Computed values

La2Sn2O7 (Fd-3m) | HSE | electronic permittivity: 3.98 | refractive index: 1.99 | birefringence: 0.000 | reflectance below the gap: 0.110 | electronic polarisability: 18.4 Å³ per formula unit
trigonal FeSn2(CN)6 (P-3, trigonal) | HSE | electronic permittivity: 3.74 | refractive index: 1.93 | birefringence: 0.120 | reflectance below the gap: 0.101 | electronic polarisability: 26.2 Å³ per formula unit
triclinic Ge7Si25 (P1, triclinic) | r²SCAN | electronic permittivity: 12.3 | ionic permittivity: 0.01 | refractive index: 3.51 | birefringence: 0.006 | reflectance below the gap: 0.309 | electronic polarisability: 125 Å³ per formula unit
tetragonal CaO2 (I4/mmm, tetragonal) | r²SCAN (remark: has imaginary modes) | electronic permittivity: 3.20 | refractive index: 1.79 | birefringence: 0.054 | reflectance below the gap: 0.080 | electronic polarisability: 3.63 Å³ per formula unit | highest polar longitudinal frequency: 491 cm-1; vs experiment: refractive index 1.895 (tetragonal, at 589 nm)
orthorhombic MgSO4 (Cmcm, orthorhombic) | HSE | electronic permittivity: 2.47 | refractive index: 1.57 | birefringence: 0.014 | reflectance below the gap: 0.049 | electronic polarisability: 5.19 Å³ per formula unit; vs experiment: refractive index 1.56 (orthorhombic, at 589 nm, single value)
BaSr2CaTe4 (P2/m) | HSE | electronic permittivity: 5.46 | refractive index: 2.34 | birefringence: 0.006 | reflectance below the gap: 0.160 | electronic polarisability: 42.7 Å³ per formula unit
monoclinic KCO2N5 (P2_1/c, monoclinic) | r²SCAN | electronic permittivity: 2.48 | ionic permittivity: 1.93 | refractive index: 1.57 | birefringence: 0.341 | reflectance below the gap: 0.050 | electronic polarisability: 9.96 Å³ per formula unit
LiSr4B3N6 (Im-3m) | r²SCAN (remark: has imaginary modes) | electronic permittivity: 3.89 | refractive index: 1.97 | birefringence: 0.000 | reflectance below the gap: 0.107 | electronic polarisability: 24.2 Å³ per formula unit | highest polar longitudinal frequency: 1732 cm-1
cubic Gd3Al5O12 (Ia-3d, cubic) | GGA-PBEsol | electronic permittivity: 3.87 | ionic permittivity: 8.58 | refractive index: 1.97 | birefringence: 0.000 | reflectance below the gap: 0.106 | electronic polarisability: 25.7 Å³ per formula unit
triclinic BaAg2GeTeS3 (P1, triclinic) | HSE | electronic permittivity: 6.33 | refractive index: 2.52 | birefringence: 0.233 | reflectance below the gap: 0.186 | electronic polarisability: 31.0 Å³ per formula unit
monoclinic LaCuTeS (P2_1/c, monoclinic) | r²SCAN | electronic permittivity: 10.7 | ionic permittivity: 11.3 | refractive index: 3.27 | birefringence: 0.215 | reflectance below the gap: 0.283 | electronic polarisability: 17.3 Å³ per formula unit
orthoferrite EuFeO3 (Pnma) | HSE | electronic permittivity: 5.29 | refractive index: 2.30 | birefringence: 0.017 | reflectance below the gap: 0.155 | electronic polarisability: 8.16 Å³ per formula unit
monoclinic Sn2SiS4 (P2_1/c, monoclinic) | HSE | electronic permittivity: 7.05 | refractive index: 2.65 | birefringence: 0.167 | reflectance below the gap: 0.205 | electronic polarisability: 27.3 Å³ per formula unit
InSe (Pnnm) | r2SCAN and r2SCAN+rVV10 | electronic permittivity: 10.7 | ionic permittivity: 7.63 | refractive index: 3.28 | birefringence: 0.647 | reflectance below the gap: 0.284 | electronic polarisability: 9.60 Å³ per formula unit; vs experiment: InSe (layered, R3m): electronic permittivity 7 (along c, reflectivity)
monoclinic Cd2V2O7 (C2/m, monoclinic) | HSE | electronic permittivity: 3.97 | refractive index: 1.99 | birefringence: 0.035 | reflectance below the gap: 0.110 | electronic polarisability: 18.4 Å³ per formula unit
triclinic RbHSeO4 (P1, triclinic) | r²SCAN | electronic permittivity: 2.37 | ionic permittivity: 3.54 | refractive index: 1.54 | birefringence: 0.059 | reflectance below the gap: 0.045 | electronic polarisability: 8.42 Å³ per formula unit
rhombohedral Sc2TiVO6 (R3, rhombohedral) | HSE | electronic permittivity: 5.57 | refractive index: 2.36 | birefringence: 0.027 | reflectance below the gap: 0.164 | electronic polarisability: 15.9 Å³ per formula unit
orthorhombic CaY2Ge4O12 (Cmme, orthorhombic) | r²SCAN | electronic permittivity: 3.29 | ionic permittivity: 8.91 | refractive index: 1.81 | birefringence: 0.014 | reflectance below the gap: 0.084 | electronic polarisability: 26.3 Å³ per formula unit
monoclinic Ag2PbO2 (C2/c, monoclinic) | HSE | electronic permittivity: 6.16 | refractive index: 2.48 | birefringence: 0.059 | reflectance below the gap: 0.181 | electronic polarisability: 13.3 Å³ per formula unit
monoclinic Ag(NO3)2 (P2_1/c, monoclinic) | r2SCAN+rVV10 and HSE06 | electronic permittivity: 3.81 | ionic permittivity: 2.45 | refractive index: 1.95 | birefringence: 0.335 | reflectance below the gap: 0.104 | electronic polarisability: 12.6 Å³ per formula unit
monoclinic Ba2V3O8(OH) (P2_1/m, monoclinic) | r2SCAN+U and HSE06 | electronic permittivity: 3.66 | refractive index: 1.91 | birefringence: 0.080 | reflectance below the gap: 0.098 | electronic polarisability: 23.0 Å³ per formula unit | highest polar longitudinal frequency: 3323 cm-1
Au2SnF8 (P-1) | HSE | electronic permittivity: 3.06 | refractive index: 1.75 | birefringence: 0.450 | reflectance below the gap: 0.074 | electronic polarisability: 15.2 Å³ per formula unit
triclinic Ca2Bi2O5 (P-1, triclinic) | r²SCAN | electronic permittivity: 4.44 | ionic permittivity: 16.6 | refractive index: 2.11 | birefringence: 0.125 | reflectance below the gap: 0.127 | electronic polarisability: 19.0 Å³ per formula unit
hexagonal Rb3As (P6_3/mmc, hexagonal) | r2SCAN and r2SCAN+rVV10 | electronic permittivity: 6.83 | ionic permittivity: 6.74 | refractive index: 2.61 | birefringence: 0.267 | reflectance below the gap: 0.199 | electronic polarisability: 26.3 Å³ per formula unit
AgAlSnSe4 (I-4) | r2SCAN and r2SCAN+rVV10 | electronic permittivity: 7.10 | ionic permittivity: 2.62 | refractive index: 2.66 | birefringence: 0.011 | reflectance below the gap: 0.206 | electronic polarisability: 29.9 Å³ per formula unit
half-Heusler ThRhSb | HSE | electronic permittivity: 16.0 | refractive index: 4.00 | birefringence: 0.000 | reflectance below the gap: 0.360 | electronic polarisability: 14.8 Å³ per formula unit
orthorhombic Sc2Se2S (Immm, orthorhombic) | r²SCAN | electronic permittivity: 8.37 | ionic permittivity: 12.5 | refractive index: 2.89 | birefringence: 0.253 | reflectance below the gap: 0.236 | electronic polarisability: 19.7 Å³ per formula unit
monoclinic LiFeAs2O7 (C2, monoclinic) | HSE | electronic permittivity: 3.48 | refractive index: 1.86 | birefringence: 0.032 | reflectance below the gap: 0.091 | electronic polarisability: 13.9 Å³ per formula unit
Mg4Te3Se (P-4m2) | HSE | electronic permittivity: 4.79 | refractive index: 2.19 | birefringence: 0.005 | reflectance below the gap: 0.139 | electronic polarisability: 33.5 Å³ per formula unit
monoclinic VO(PO4) (C2/m, monoclinic) | HSE | electronic permittivity: 3.61 | refractive index: 1.90 | birefringence: 0.339 | reflectance below the gap: 0.096 | electronic polarisability: 8.91 Å³ per formula unit
tetragonal YCu2ScO2Se2 (P4mm, tetragonal) | r²SCAN | electronic permittivity: 7.84 | ionic permittivity: 20.5 | refractive index: 2.80 | birefringence: 0.191 | reflectance below the gap: 0.224 | electronic polarisability: 20.7 Å³ per formula unit
orthorhombic Bi2SeS2 (Immm, orthorhombic) | HSE | electronic permittivity: 14.0 | refractive index: 3.74 | birefringence: 0.531 | reflectance below the gap: 0.334 | electronic polarisability: 28.6 Å³ per formula unit